Calculated properties

r²SCAN run on Pb3Hg4Se2Te5 in R3m finished: m_e* = 0.07 m0
vdW-DF run on SnZrBr6 in C2/m finished: theoretical smallest valence-to-conduction band gap at the same k-point = 2.095 eV
HSE06 run on RuCoCuAl in P4mm, [001]–[110] shear strain: +6.75% (remark: doubtful: the run may have ended in a false, metastable or unconverged electronic or spin state) finished: electronic density of states near the Fermi level (within about 0.2 eV) = 0.334 states/eV per atom, spin polarization P close to the Fermi level = -41.18 %, largest on-site spin moment = 1.758 μB
GGA-PBEsol run on Sc2PtAl4Sn2 in I4/mmm finished: atomic volume = 19.4 Å3/atom
PET-MAD-S 1.6 (machine-learned potential) run on Be2Hf in P6/mmm, +2.25% axial strain in the [11-20] direction finished: lowest zone-center optical phonon frequency (negative if imaginary) = 379.1 cm-1
AM05 run on Pt2CuAl in P2/m, -2% uniaxial strain along [001] finished: electronic density of states near the Fermi level (within about 0.2 eV) = 0.480 states/eV per atom, Fermi-surface average of v_F = 4.990 10⁵ m/s
r²SCAN run on PtAg2Sn4 in C2/m finished: electronic density of states near the Fermi level (within about 0.2 eV) = 0.294 states/eV per atom
r2SCAN+D3(BJ) run on PtNO2F6 in Cmmm finished: reflectivity R(λ = 589 nm) = 15.37 %, refractive index at 589 nm = 2.195, optical constant k at λ = 589 nm = 0.409, refractive index at 193 nm = 1.945, optical constant k at λ = 193 nm = 0.537
r²SCAN run on K2AgAuSe2 in C2/m, constrained to the K2AgAuS2 lattice finished: reciprocal of the direction-averaged inverse hole effective mass = 0.757 m0, Hill shear modulus = 11.02 GPa, VRH-averaged elastic modulus E = 29.45 GPa, VRH Poisson's ratio = 0.337, polycrystalline longitudinal sound velocity = 2.832 km/s
r²SCAN run on TaMoCo5Pt in Amm2 finished: electronic density of states near the Fermi level (within about 0.4 eV) = 0.650 states/eV per atom, spin polarization P close to the Fermi level = -14.06 %, largest on-site spin moment = 1.169 μB
HSE06 run on Cu3PSe4 in Pmn21, -1% biaxial strain in the (001) plane finished: theoretical smallest valence-to-conduction band gap at the same k-point = 1.192 eV [experiment: unstrained Cu3PSe4 (Pmn21): band gap 1.35 eV (optical band gap)]
GGA-PBEsol run on Ge3SbO4F3 in P1 finished: reciprocal of the direction-averaged inverse hole effective mass = 2.188 m0